Computed values

Calculations on InAl6N7 [R3m] (-0.5% uniaxial strain along [0001]) with HSE06 hybrid DFT yield a theoretical energy band gap of 2.6 eV.
With HSE06+D3(BJ), we obtain for ScSb<sub>2</sub>Se<sub>2</sub>S<sub>2</sub>Br [C2/m, #12] (+2% [010] uniaxial strain, lateral dimensions fixed) a theoretical energy band gap of 1.8 eV.
Calculations on Ga<sub>2</sub>ZnGeN<sub>4</sub> [Pmm2, #25] (cell parameters taken from ZnGa<sub>2</sub>SnN<sub>4</sub>) with r2SCAN meta-GGA yield a theoretical energy band gap of 0.4 eV. When unstrained Ga2ZnGeN4 (alloy, P63mc) is measured, the band gap is 3.02 eV.
Calculations on rhombohedral Al<sub>4</sub>C<sub>3</sub> (+2% biaxial strain parallel to (10-10), zero out-of-plane strain) with LAK yield a theoretical energy band gap of 1.8 eV. In experiments on unstrained Al4C3 (R-3m), the band gap is 3.0 eV (approximate value).
With r2SCANh+SOC, we obtain for ordered Cs<sub>0.6</sub>Li<sub>0.4</sub>Br [Imm2, #44] a theoretical energy band gap of 5.6 eV.
With HSE06 hybrid DFT, we obtain for Ag<sub>8</sub>TiZrSc<sub>2</sub> [I4/mmm, #139] a theoretical energy band gap of 0.0 eV.
Calculations on D019 Mn<sub>3</sub>Ge (-2.25% [0001] uniaxial strain, lateral dimensions fixed) with HSE06 hybrid DFT yield a theoretical energy band gap of 0.0 eV. In the lab, unstrained Mn3Ge (phase not stated) shows a band gap of 0 eV (a metal, no gap).
Calculations on Ni<sub>2</sub>ZrMg [Immm, #71] with HSE06 hybrid DFT yield a theoretical energy band gap of 0.0 eV.
With HISS+SOC, we obtain for AlZn<sub>2</sub>Cd<sub>4</sub> [I4/mmm, #139] a theoretical energy band gap of 0.0 eV.
With HSE06 hybrid DFT, we obtain for Ga<sub>2</sub>Zn<sub>5</sub>S<sub>8</sub> [I-4m2, #119] a theoretical energy band gap of 3.1 eV.
Calculations on InCoPdSc [F-43m, #216] with rSCAN yield a theoretical energy band gap of 0.0 eV.
With DFT-LDA, we obtain for W<sub>2</sub>ScSi<sub>2</sub> [P4/mbm, #127] a theoretical energy band gap of 0.0 eV.
With r2SCAN meta-GGA, we obtain for K<sub>2</sub>H<sub>2</sub>Se [C2/c, #15] (remark: doubtful: this method may have relaxed the cell to another structure than the given one) a theoretical energy band gap of 3.8 eV.
With DFT (PBEsol), we obtain for ordered Cd<sub>0.75</sub>Mg<sub>0.25</sub>Te [P-4m2, #115] a theoretical energy band gap of 1.0 eV.
Calculations on Tl2Ti2O7 [C2/m] with DD-RSH-CAM yield a theoretical energy band gap of 4.1 eV.
With r2SCAN0, we obtain for zinc-blende InP [F-43m] (+1.6% uniaxial strain along [110]) a theoretical energy band gap of 2.2 eV. Measurements on unstrained InP (zincblende, F-43m) find a band gap of 1.42 eV (direct).
Calculations on Ba2CoAuN [P4/mmm] (at 4.5 GPa) with HSE06 hybrid DFT yield a theoretical energy band gap of 0.0 eV.
With r2SCAN+rVV10, we obtain for VZnAgO<sub>4</sub> [I-4, #82] (under biaxial strain of +0.8% in the (100) plane) a theoretical energy band gap of 2.4 eV.
With GW (G₀W₀@r2SCAN), we obtain for AlAuSe<sub>2</sub> [P4<sub>2</sub>/m, #84] (cell parameters taken from AgAlSe<sub>2</sub>) a theoretical energy band gap of 4.3 eV.
With HSE06 hybrid DFT, we obtain for Al<sub>2</sub>Ca<sub>3</sub>As<sub>4</sub> [C2/c, #15] a theoretical energy band gap of 1.7 eV.
Calculations on Al<sub>3</sub>PO<sub>7</sub> [R3m, #160] with DD-RSH-CAM yield a theoretical energy band gap of 10.0 eV.
With HSE06 hybrid DFT, we obtain for K2Na2GeO4 [C2/m] a theoretical energy band gap of 2.3 eV.
Calculations on ordered W<sub>0.75</sub>Mo<sub>0.25</sub> [R-3m, #166] with HSE06 hybrid DFT yield a theoretical energy band gap of 0.0 eV.
With SOGGA11-X, we obtain for ZrTeS<sub>4</sub> [P2/m, #10] (+1.8% shear, axes [100] and [010]) a theoretical energy band gap of 3.0 eV.